Computed values

1. L1₁-ordered CuPt: TM density of states within about 0.2 eV of the Fermi level 0.418 states/eV per atom, mean Fermi velocity 7.538 10⁵ m/s
2. CrAlF6 [R-3]: LDA largest spin moment on one atom 2.636 μB
3. wolframite-type TaScO4 [#13], -0.75% biaxial strain in the (010) plane: r2SCAN (remark: without LO-TO splitting) top optical phonon 838 cm-1
4. GaPt3Ti2 [#123]: revTPSS calculated band gap 0.00 eV
5. ZrSc4O4 [#87], on the lattice of Sc4ZrN4: r2SCAN resistivity from phonons at 300 K (in the basal plane) 78.49 μΩ cm, resistivity from phonons at 300 K (along c) 161.9 μΩ cm, electron-phonon coupling constant λ 1.282, electrons' mean free path at 300 K 1.577 nm
6. Ti2SrC2 [#139]: SCAN (remark: doubtful: it includes the strain energy of another functional's geometry) energy of formation -0.32 eV/atom
7. Zn4Au2Pt3Rh3 [#139]: HISS volume 14.4 Å³/atom
8. SnTi3O8 [#21]: LDA energy of mixing from TiO2 and SnO2 in the I41/amd structure 24.02 meV/atom
9. NiPt [#166], -0.5% biaxial strain in the (11-20) plane: LDA density of states within about 0.2 eV of the Fermi level 1.649 states/eV per atom, mean Fermi velocity 3.114 10⁵ m/s, spin polarisation near the Fermi level -57.99 %, largest spin moment on one atom 0.726 μB, energy relative to the unstrained cell 0.970 meV/atom, mean in-plane stress, positive in tension -2.301 GPa; vs experimental value: unstrained Ni0.5Pt0.5 (alloy, Fm-3m): ordered moment 0.28 μB (for Ni, magnetic diffuse neutron scattering)
10. TaRh2 [Cmmm]: PET-OMAD-S (machine-learned potential) lowest optical phonon at the zone centre (negative if imaginary) 88.86 cm⁻¹
11. ScCo2Sn [Fm-3m], at 20 GPa: OFR2 density of states within about 0.2 eV of the Fermi level 0.319 states/eV per atom, mean Fermi velocity 4.557 10⁵ m/s, spin polarisation near the Fermi level 85.81 %, largest spin moment on one atom 0.644 μB; vs experimental value: ScCo2Sn (Fm-3m) at ambient pressure: ordered moment 0.55 μB (for Co, magnetization at 5 K)
12. YSH [#194], -1% biaxial strain in the (11-20) plane: PET-OMat-S (machine-learned potential) energy relative to the unstrained cell 2.042 meV/atom, mean in-plane stress, positive in tension -2.111 GPa
13. V6CN2 [#149], on the lattice of Ta6CN2: r2SCAN mean distance to the nearest neighbour 2.126 Å, mean distance from the V site to its 3 nearest neighbours 2.147 Å
14. BaNi2Sn2O7 [I4/mmm]: HSE06 (remark: not the ground state) largest spin moment on one atom 1.755 μB
15. BaSr5O2S4 [Cm]: r2SCAN (remark: doubtful) mean electron mass 0.49 m_e
16. HfMnF6 [#148]: AM05 largest spin moment on one atom 4.624 μB
17. NbSrO3 [#74]: HSE06 (remark: doubtful: it includes the strain energy of another functional's geometry) energy of formation -2.88 eV/atom
18. ZnAgLiBr4 [#82]: r2SCANh calculated band gap 3.97 eV
19. Ga2TeS4 [#12]: HSE06+D3(BJ) (remark: doubtful: the cell and its end members may not have kept one structure) energy of mixing from Ga2Te5 and Ga2S5 in the C2/m structure -148.5 meV/atom
20. AgSr [#166]: r2SCAN (remark: without LO-TO splitting) top optical phonon 158 cm-1
21. ordered Sr0.5Ca0.5O [#141]: PBEsol volume 15.3 Å³/atom
22. Sr4PbTe5 [I4/m]: HSE06 calculated smallest direct gap 2.426 eV
23. B2S3 [#36], +0.5% uniaxial strain along [100]: SevenNet-0 (machine-learned potential) energy relative to the unstrained cell 0.111 meV/atom, uniaxial stress, positive in tension 0.484 GPa
24. InSb3SeTe5 [Pm]: rVV10 shear modulus (Hill average) 14.60 GPa, Young's modulus (Hill average) 38.33 GPa, Poisson's ratio (Hill average) 0.313
25. SrZnPd2Ga [I-4m2]: rVV10 energy of formation -0.61 eV/atom
26. CdZnSnSe4 [I-4]: PBEsol hole mass (harmonic mean over directions) 0.212 m_e, shear modulus (Hill average) 18.33 GPa, Young's modulus (Hill average) 46.56 GPa, elastic constant C11 47.59 GPa, elastic constant C12 26.31 GPa
27. NiCoZrSi2 [#119]: LAK density of states within about 0.2 eV of the Fermi level 0.349 states/eV per atom, spin polarisation near the Fermi level 9.76 %, largest spin moment on one atom 1.182 μB
28. L12 Mn3Ge [#221], +1% biaxial strain in the (001) plane: PET-OMat-S (machine-learned potential) lowest optical phonon at the zone centre (negative if imaginary) 194.5 cm⁻¹
29. Bi4SOSe2Cl4 [#8], +4.5% uniaxial strain along [001]: rVV10 volume 27.5 Å³/atom
30. Sn4S2SeTe [#119], at 1.5 GPa: PBEsol volume 25.7 Å³/atom
31. Na2LiSbSe4 [I-4]: PET-OMat-S (machine-learned potential) (remark: doubtful: the cell is unstable against strain in DFT) elastic constant C11 37.89 GPa, elastic constant C12 13.95 GPa, elastic constant C13 17.07 GPa, elastic constant C33 13.49 GPa, elastic constant C44 8.66 GPa
32. Hg4SnSe2Te3 [#160]: HSE06 energy of formation -0.13 eV/atom